Measurements on Ba4In6O13 (Iba2) find a volume of 15.51 Å³/atom (diffraction). HSE06 gives Ba₄In₆O₁₃ (space group Iba2) a V/N of 15.7 A^3/atom.

r2SCAN+rVV10 predicts that BaCd₂P₂ (space group P-3m1) has a theoretical density of 5.56 g/cc, an energy relative to the most stable decomposition products of -85 meV atom⁻¹ and a cohesive energy of 3.15 eV atom⁻¹.

r²SCAN predicts that GaV₈(01-12) (space group R-3) has a vacuum work function of 3.88 eV.

r²SCAN predicts that RbNbF6 (space group R-3) has a V/N of 16.2 A^3/atom.

r²SCAN gives cubic Laves phase Co₂Ta a net magnetic moment μ of 1.04 μ_B/atom.

r²SCAN predicts that CdGeLi₂S₄(211) (space group I-4) has a surface energy per unit area of 0.59 J m⁻².

PBEsol gives Sb₂SnTi₅ (space group I4/mcm) (temperature: 300) a four-phonon scattering fraction for heat-carrying phonons at 300 K (BTE, PBEsol) of 10.5 % and a mean free path at which the normalised cumulative κ_ph reaches 0.5 at 300 K in PBEsol BTE calculations of 13.6 nm.

r2SCAN+rVV10 predicts that AsO₂Rb (space group Pbcm) has a modulus of rigidity (G) of 15 GPa and a Young modulus of 37 GPa.

r2SCAN+U with independent particles and HSE06's gap, where absorption reaches 1 per μm gives CaO₂V (space group R-3m) (gap: HSE06, wavelength: 589, thickness: 500) (remark: by direct transitions alone, 0.08 eV above the indirect gap) a photon energy at which the absorption coefficient reaches 1 μm⁻¹ of 3.43 eV.

r²SCAN gives the (11-22) surface of Ti5P3 (space group P63/mcm) a surface energy per unit area of 1.70 J m⁻².

the RPA on formation and cohesion (on r2SCAN's orbitals) gives HfTe (space group P-6m2) a formation energy E_f at the RPA level of -0.76 eV atom⁻¹ and a cohesive energy E_coh from ACFDT-RPA of 5.04 eV atom⁻¹.

r²SCAN predicts that MoRu4Ga3 (space group Im-3m) has a bulk modulus B_0 of 248 GPa.